When As5GaIn5Sb (#156) is calculated with GGA-PBE, the formation energy is -0.20 eV/atom.
When O4SiSn (#3) (at 3 gigapascals) is calculated with GGA-PBEsol, the hole mass (harmonic mean over directions) is 2.241 m_e.
We ran GGA-PBEsol on AsISrZn (#25) and found that its formation energy is -0.71 eV/atom.
When Fe3Mn (#123) (ε_biax = -1% in the (110) plane) is calculated with GGA-PBE, the volume is 11.2 Å³/atom.
Measurements on Bi2Sn2O7 (phase not stated) at ambient pressure find an optical gap of 2.75 eV (Tauc plot, hydrothermal powder, UV-vis diffuse reflectance). We ran GGA-PBE on pyrochlore bismuth stannate (at 4.5 gigapascals) and found that its calculated band gap is 2.73 eV.
When NbO8Ru3 (#148) ([1-100] axis strained uniaxially by -3.6%) is calculated with MACE-MPA-0 (machine-learned potential), the volume is 10.3 Å³/atom.
When HfO6Sr2Ti (#25) (ε_biax = +3% in the (100) plane) is calculated with GGA-PBEsol, the longest distance from Hf to its first shell of neighbours is 2.184 Å and the strain normal to the (100) plane is -1.899 %.
In the lab, unstrained Ag2HgI4 (I-4) shows a volume of 36.01 Å³/atom (diffraction). We ran GGA-PBEsol on silver tetraiodomercurate (Ag2HgI4) (#82) (ε_biax = +2.4% in the (001) plane) and found that its volume is 36.4 Å³/atom.
When magnesium indium oxide (MgIn2O4) (#227) (lattice parameters set to CdIn2O4 values) is calculated with GGA-PBEsol, the static dielectric constant is 11.2.
We ran GGA-PBEsol on GaLa2O6Sc (#123) and found that its calculated smallest direct gap is 2.956 eV.
When B2CoNi3 (#42) ([001] axis strained uniaxially by +1%) is calculated with GGA-PBEsol, the volume is 8.5 Å³/atom.
When GePb2Sn (#115) is calculated with MACE-MPA-0 (machine-learned potential), the lowest optical phonon at the zone centre (negative if imaginary) is 23.25 cm⁻¹.
When CuAu-ordered AsGa2Sb (ε_biax = +2.4% in the (001) plane) is calculated with r²SCAN, the lattice constant a is 4.275 Å, the lattice constant c is 5.780 Å, the density is 5.283 g/cm³, the mean distance to the nearest neighbour is 2.554 Å, the shortest distance from Ga to its first shell of neighbours is 2.527 Å and the longest distance from Ga to its first shell of neighbours is 2.636 Å.
We ran GGA-PBE on GeScSbSe2Te2 (I-4m2) (+2.4% uniaxial strain along [001], other dimensions held) and found that its energy relative to the unstrained cell is 5.222 meV/atom and its uniaxial stress, positive in tension is 2.343 GPa.
We ran GGA-PBEsol on KLaO6Zr2 (#38) (remark: doubtful: it includes the strain energy of another functional's geometry) and found that its formation energy is -3.27 eV/atom.
We ran AM05 on PdCoOS (R3m) (+2.4% uniaxial strain along [0001]) and found that its volume is 12.7 Å³/atom.